{"compound": "Bi2 Ca1 Mn1", "space_group": "No. 129", "method": "PBEsol", "unit-cell edge length a [Å]": 4.447, "lattice constant c [Å]": 10.53, "theoretical density [g cm⁻³]": 8.179, "mean nearest-neighbour distance [Å]": 3.003, "minimum first-shell distance around Mn [Å]": 2.777, "maximum first-shell bond length around manganese [Å]": 2.777, "experiment": "a = 4.5, c = 11.08 Å"}
{"compound": "Bi2 Ga2 Ge1 Te7", "space_group": "No. 164", "method": "rVV10", "unit-cell edge length a [Å]": 4.311, "lattice constant c [Å]": 23.63, "theoretical density [g cm⁻³]": 6.651, "mean nearest-neighbour distance [Å]": 2.995}
{"compound": "Bi1 Ga1 Se1 Te2", "system": "two-dimensional (2D) nanosheet, at the lattice parameters of BiSbSeTe2", "method": "r2SCAN", "calculated minimum vertical band gap [eV]": 1.469}
{"compound": "2H-CuAlO2", "method": "PBEsol", "remark": "without LO-TO splitting", "highest Γ-point phonon frequency [1/cm]": 835, "experiment": "CuAlO2 (delafossite, R-3m): highest zone-centre phonon 767 cm⁻¹ (powder, Raman spectroscopy)"}
{"compound": "Pb2SnTiO6", "space_group": "P4/mmm", "method": "PBEsol+U", "calculated energy band gap [eV]": 1.89}
{"compound": "tetragonal GeO2", "system": "(001) in-plane biaxial strain of -1%", "method": "PET-MAD-S 1.6 (machine-learned potential)", "mean atomic volume [Å³ per atom]": 9.2, "experiment": "unstrained GeO2 (P42/mnm): volume 9.20 Å³/atom (diffraction)"}
{"compound": "Co1 Ga1 Na2 O4", "space_group": "No. 12", "method": "PET-OMat-S+D3(BJ) (machine-learned potential)", "isotropic shear modulus μ (Hill approximation) [GPa]": 84.40, "E_Hill [GPa]": 208.2, "ν_VRH": 0.234, "polycrystalline P-wave velocity [km/s]": 6.949, "speed of sound (shear waves, polycrystal) [km/s]": 4.098, "Debye temperature from elastic wave velocities [K]": 630.5}
{"compound": "Al3 Ga1 In2 N6", "space_group": "No. 8", "system": "uniaxially strained by -0.8% along [010]", "method": "PBEsol", "electron band mass [mₑ]": 0.19}
{"compound": "TaTe2", "system": "sheet, +4.5% biaxial strain in its plane", "method": "PBE", "lowest optical phonon frequency at Γ (imaginary shown as negative) [1/cm]": 85.98}
{"compound": "AlBN2", "space_group": "Pmmn", "system": "at 6 GPa", "method": "rev-vdW-DF2", "mean atomic volume [Å³ per atom]": 8.7}
{"compound": "Ca1 S8 Ti4", "space_group": "No. 166", "system": "uniaxially strained by +2% along [11-20]", "method": "PBE", "mean atomic volume [Å³ per atom]": 21.5}
{"compound": "Cl4 In1 Na1", "space_group": "No. 166", "method": "PBE", "remark": "doubtful", "harmonic mean of the directional hole effective masses [mₑ]": 1.889}
{"compound": "InGaS2", "space_group": "I222", "system": "on the lattice of InGaSe2", "method": "r2SCAN", "mean nearest-neighbour distance [Å]": 2.586, "⟨d_NN⟩ (S site, 2-fold coordination) [Å]": 2.419}
{"compound": "CsCl-type LaHg", "method": "PBE", "near-Fermi-level density of states (DOS, window half-width ≈ 0.2 eV) [states/eV per atom]": 1.465, "average v_F [10⁵ m/s]": 3.146}
{"compound": "Cl1 F1 Na2", "space_group": "No. 123", "method": "LDA", "isotropic shear modulus μ (Hill approximation) [GPa]": 22.37, "E_Hill [GPa]": 56.26, "elastic constant C11 [GPa]": 70.17, "elastic constant C12 [GPa]": 32.84, "elastic constant C13 [GPa]": 13.39}
{"compound": "delta-WN", "space_group": "P-6m2", "method": "PBEsol", "mean atomic volume [Å³ per atom]": 10.1, "experiment": "volume 10.23 Å³/atom (diffraction)"}
{"compound": "S3 Se1 Sn2", "system": "two-dimensional (2D) nanosheet", "method": "AM05", "remark": "doubtful", "IP [eV]": 6.25}
{"compound": "CuPt-ordered InGaSb2", "space_group": "R3m", "system": "-2.4% biaxial strain in the (0001) plane", "method": "PET-OMat-S (machine-learned potential)", "E(ε) − E(0) [meV per atom]": 10.68, "half-trace of the in-plane stress tensor (compression negative) [GPa]": -2.204}
{"compound": "Te2 Zr1", "space_group": "No. 227", "method": "SevenNet-l3i5 (machine-learned potential)", "mean atomic volume [Å³ per atom]": 31.9}
{"compound": "Ca1 Nb1 O2 S1", "space_group": "No. 123", "method": "PBE", "lowest optical phonon frequency at Γ (imaginary shown as negative) [1/cm]": -142.0}
{"compound": "Ga3 In1 O6", "space_group": "No. 8", "method": "PET-OMat-S+D3(BJ) (machine-learned potential)", "mean atomic volume [Å³ per atom]": 11.7}
{"compound": "hexagonal MoP", "system": "(0001) in-plane biaxial strain of -0.8%", "method": "revPBE+SOC", "near-Fermi-level density of states (DOS, window half-width ≈ 0.2 eV) [states/eV per atom]": 0.388, "average v_F [10⁵ m/s]": 6.249}
{"compound": "Pd2GeSi", "space_group": "Pmn21", "system": "+1% biaxial strain in the (100) plane", "method": "vdW-DF-cx", "near-Fermi-level density of states (DOS, window half-width ≈ 0.2 eV) [states/eV per atom]": 0.255}
{"compound": "CoAg2Cu", "space_group": "P-6m2", "method": "PBE", "mean atomic volume [Å³ per atom]": 14.8}